First-principles data

compound, space group, system, theory, remark, result, experiment
BAs, P63/mmc, "sheet, 1 layer", rev-vdW-DF2, -, EA 4.26 eV, -
schiavinatoite (BNbO4), -, "(110) surface, thickness t = 4.4 Å", PBE, -, calculated minimum direct band gap 2.523 eV, -
tetragonal ordered SrZr0.5Ti0.5O3, No. 87, "(100) surface, thickness t = 5.6 Å", SevenNet-0 (machine-learned potential), -, surface energy per unit area 0.76 J m⁻², -
monoclinic Ga2Se3, -, -, LDA, -, calculated largest eigenvalue gap in the neighborhood of the Fermi level 0.962 eV; calculated energy gap between occupied and unoccupied states 0.962 eV, "band gap = 1.98 eV (β, 300 K, electrical)"
hexagonal CdZnPF, No. 187, -, LDA, -, calculated electronic band gap 0.00 eV, -
cubic Cs2TeCl6, No. 225, "Bi-on-Te substitution (BiTe), 1/4 substitution", LDA, -, calculated largest eigenvalue gap in the neighborhood of the Fermi level 2.095 eV; calculated energy gap between occupied and unoccupied states 0.000 eV, "undoped Cs2TeCl6 (Fm-3m): optical gap = 3.15 eV (powder, 300 K, UV-vis absorption)"
Ta3V2C5, Immm, "(001) surface, 15.3 Å film", PBEsol, -, density of electronic states g(E) within roughly 0.2 eV on either side of the Fermi level 0.534 states/eV per atom, -
trigonal Ti2CrN3, No. 164, "Sn-on-Cr substitution (SnCr), 1/4 substitution", r2SCAN, doubtful: it includes the strain energy of another functional's geometry, substitutional energy 3.62 eV, -
GaS, P-6m2, "sheet, 2 layers", PBE+D4, -, calculated electronic band gap 2.10 eV, "GaS (beta-GaS, hexagonal layered, P63/mmc): band gap = 2.44 eV (few layers, 10.3 nm, spectroscopic imaging ellipsometry)"
tetragonal Ti2NbN3, No. 139, "(110) surface, thickness t = 6.4 Å", LDA, -, calculated electronic band gap 0.00 eV, -
rhombohedral Ti2O3, No. 167, "(0001) surface, thickness t = 4.6 Å", PBE, -, density of electronic states g(E) within roughly 0.2 eV on either side of the Fermi level 0.603 states/eV per atom, -
cotunnite-type CaH2, Pnma, "(010) surface, 3.6 Å film", PBE, -, calculated electronic band gap 3.55 eV, -
orthorhombic VPtNi, No. 44, -, MACE-MPA-0 (machine-learned potential), -, bulk modulus 247 GPa, -
trigonal B3N2P, No. 156, "S-on-P substitution (SP), 1/4 substitution", r2SCAN+rVV10, doubtful: it includes the strain energy of another functional's geometry, substitutional energy 1.10 eV, -
B19 TiPt, Pmma, "neutral Ti-on-Pt antisite, 32-atom cell, Ti-rich", r2SCAN, -, E_f -0.01 eV, -
α-PtO2, No. 164, "2D sheet, 3L", LDA (VWN), -, CBM effective mass 0.96 mₑ, -